Simulation summary

MACE-MPA-0 (machine-learned potential) run on K2TlAsCl6 (R3) (remark: without LO-TO splitting) finished: highest optical phonon frequency at Γ = 249 cm⁻¹
optPBE-vdW run on metacinnabar (mercury(II) sulfide), -1% uniaxial strain along [001] (remark: without LO-TO splitting) finished: highest optical phonon frequency at Γ = 152 cm⁻¹; vs experiment: HgS (F-43m): highest zone-centre phonon 177 cm⁻¹ (film, optical spectra)
PBEsol run on Fr2CuAgTiSe4 (C222) (remark: without LO-TO splitting) finished: highest optical phonon frequency at Γ = 334 cm⁻¹
r2SCAN run on AuAsO4 (C2/c) (remark: without LO-TO splitting) finished: highest optical phonon frequency at Γ = 869 cm⁻¹
PBEsol run on Al2BAs3 (P3m1), -1% uniaxial strain along [0001] (remark: without LO-TO splitting) finished: highest optical phonon frequency at Γ = 636 cm⁻¹
r2SCAN run on IrPtCu (P4/nmm) (remark: without LO-TO splitting) finished: highest optical phonon frequency at Γ = 237 cm⁻¹
r2SCAN run on BaCu2SiTe3Se (Cm) (remark: without LO-TO splitting) finished: highest optical phonon frequency at Γ = 393 cm⁻¹
PBEsol run on CuGaSn (Fmmm) (remark: without LO-TO splitting) finished: highest optical phonon frequency at Γ = 190 cm⁻¹
MACE-MPA-0 (machine-learned potential) run on LiTiPtGa (F-43m) (remark: without LO-TO splitting) finished: highest optical phonon frequency at Γ = 402 cm⁻¹
PET-MAD-S 1.6+D3(BJ) (machine-learned potential) run on Cd4MgSTe4 (R3m) (remark: without LO-TO splitting) finished: highest optical phonon frequency at Γ = 290 cm⁻¹
HSE06 run on BaCa2Mg (P4/mmm) (remark: without LO-TO splitting) finished: highest optical phonon frequency at Γ = 173 cm⁻¹
HISS run on HfRuIrSi2 (I-4m2) (remark: without LO-TO splitting) finished: highest optical phonon frequency at Γ = 571 cm⁻¹